Computed values

Crystal, Symmetry, Case, expt., Method, Remark, Result
ZrMoN2, P-6m2, -, -, PET-MAD-S 1.6 (machine-learned potential), without LO-TO splitting, highest-frequency Γ mode without LO–TO splitting 625 1/cm
Cd2SSe, R3m, "P atom occupying a S lattice site (PS), substituted fraction x = 1/7", -, DFT-PBEsol, -, substitution energy E_sub 2.26 eV
RuNiSi4, P4/mmm, -, -, r2SCAN+rVV10, -, density of electronic states g(E) within roughly 0.2 eV on either side of the Fermi level 0.341 states/eV per atom
rhombohedral barium metatitanate, -, "neutral missing Ba atom (VBa), supercell of 35 atoms", -, DFT-PBE, doubtful, total magnetic moment per cell 1.978 μB
Ca3GaAl2Sb, Imm2, -, -, DFT-PBE, -, incompressibility 41 GPa
Na3AgLi4S4, P-43m, -, -, PET-OMAD-S (machine-learned potential), -, "speed of sound (shear waves, polycrystal) 2.009 km s⁻¹; θD^el 253.9 K"
In4TeSe2S, Cm, "nanosheet, number of layers: 1", -, PBE+D3(BJ), doubtful, VBM depth below vacuum 5.50 eV
TaTi3Se8, P-3m1, "neutral missing Ti atom (VTi) (site 2 of 2), supercell of 36 atoms", -, PBE+D3(BJ), -, density of electronic states g(E) within roughly 0.4 eV on either side of the Fermi level 0.506 states/eV per atom
cubic titanium(IV) carbide (001) surface, -, film thickness 6.4 Å, "work function 3.8 eV ((001) face, experiment quoted from Oshima et al.)", DFT-PBEsol, -, vacuum work function 4.56 eV
Al2NP, P3m1, "Si atom occupying a P lattice site (SiP), substituted fraction x = 1/9", -, MACE-MPA-0 (machine-learned potential), -, substitution energy E_sub 2.34 eV
Rh, Fm-3m, "neutral Rh interstitial, 27-atom cell, from the pure elements", -, MACE-MPA-0 (machine-learned potential), -, E_f 7.64 eV
SnHf3O8, P3m1, -, -, DFT-PBEsol, -, unit-cell parameter a 6.306 angstrom; lattice parameter c 10.29 angstrom; calculated density 3.665 g/cm^3; average nearest-neighbor distance ⟨dNN⟩ 1.928 angstrom; mean bond length at the Hf site for 4-fold coordination 1.930 angstrom
In3Ga5Al2Sb10, Pm, -, -, DFT-PBE, -, average volume per atom 32.0 A^3/atom
B2 ruthenium monoaluminide (110) surface, Pm-3m, film thickness 12.6 Å, -, DFT-PBE, -, density of electronic states g(E) within roughly 0.2 eV on either side of the Fermi level 0.921 states/eV per atom
Mo2S3Te, P3m1, -, -, DFT-r2SCAN, -, calculated max. energy gap near EF 0.270 eV; calculated electronic gap between occupied and empty levels 0.270 eV
Ba2MgInGe2, Pmm2, "Cd atom occupying a Mg lattice site (CdMg), substituted fraction x = 1/4", -, DFT-r2SCAN, -, substitution energy E_sub -0.09 eV
Cd5ZnSe3Te3, Cm, -, -, Stillinger-Weber (force field), -, incompressibility 51 GPa
CdZn4Se5 (11-20) surface, R3m, film thickness 4.0 Å, -, DFT (LDA), doubtful: it includes the strain energy of another functional's geometry, surface energy 0.41 J/m²
K3Na3B2S6, P-1, "neutral B-on-S antisite (BS) (site 1 of 3), 28-atom supercell, referenced to the pure elements", -, PET-OMat-S (machine-learned potential), -, E_f 5.36 eV
HfZrSn2S8, Pm, -, -, HSE06@PBE, -, calculated VBM–CBM gap 1.92 eV
YGaPb (10-10) surface, P-62m, film thickness 19.9 Å, -, DFT (LDA), -, vacuum work function 3.37 eV
In6Ga6TeS2Se9, P31m, -, -, PBE+D3, doubtful: it includes the strain energy of another functional's geometry, mixing energy relative to In2Ga2SSe3 and In2Ga2TeSe3 in the P3m1 structure -4.605 meV atom⁻¹
GaN, -, "(110) film, about 11 Å thick, with In for the outermost Ga", -, DFT-PBE, -, VBM depth below vacuum 4.65 eV
KAu4Sn2, I4/mcm, "La atom occupying a K lattice site (LaK), substituted fraction x = 1/4", -, r2SCAN+rVV10, -, density of electronic states g(E) within roughly 0.4 eV on either side of the Fermi level 0.341 states/eV per atom